Computed values

With r2SCAN meta-GGA, we obtain for BaAg2SnSe3Te (P1) (-3% biaxial strain in the (001) plane) a theoretical direct band gap of 0.501 eV.
With HISS, we obtain for trigonal Zn₂MgO₃ (#156) a theoretical direct band gap of 3.863 eV. Experiment gives Zn2MgO3 (alloy, P63mc) a band gap of 3.99 eV (film, optical transmission).
With DFT-LDA, we obtain for rhombohedral Sn₆H₁₂N₃OP (#160) a theoretical direct band gap of 2.138 eV.
With PBEsol+D3, we obtain for rhombohedral LaFCl₂ (#160) (under uniaxial strain of +0.5% in the [11̄00] direction) (remark: doubtful: it relaxed to a cell whose proportions differ from the given one's by over 8%) a theoretical direct band gap of 4.086 eV.
With DFT-LDA, we obtain for thortveitite-type Sc₂Ge₂O₇ a theoretical direct band gap of 4.368 eV.
Calculations on monoclinic HgAu₂SiSe₃Te (#8) with HSE06 hybrid DFT yield a theoretical direct band gap of 0.395 eV.
With GW (G0W0 from r2SCAN), we obtain for rhombohedral InCaBr₃ (#160) a theoretical direct band gap of 5.744 eV.
Calculations on rhombohedral NiBaF₆ (#166) (ε_biax = +1.5% in the (0001) plane) with DD-r2SCANH yield a theoretical direct band gap of 5.965 eV.
With HSE06 hybrid DFT, we obtain for GaAl6NAs6 (Cm) (-1.2% uniaxial strain along [100]) a theoretical direct band gap of 1.156 eV.
Calculations on Mg3CdO4 (R-3m) with HSE06 hybrid DFT yield a theoretical direct band gap of 3.812 eV.
Calculations on GaB4As3PSb (P1) (+2% biaxial strain in the (100) plane) with PBE0 yield a theoretical direct band gap of 3.087 eV.
With B3LYP, we obtain for Sr3Pb3N2Bi2 (P-3m1) (at 1 GPa) (remark: doubtful) a theoretical direct band gap of 0.600 eV.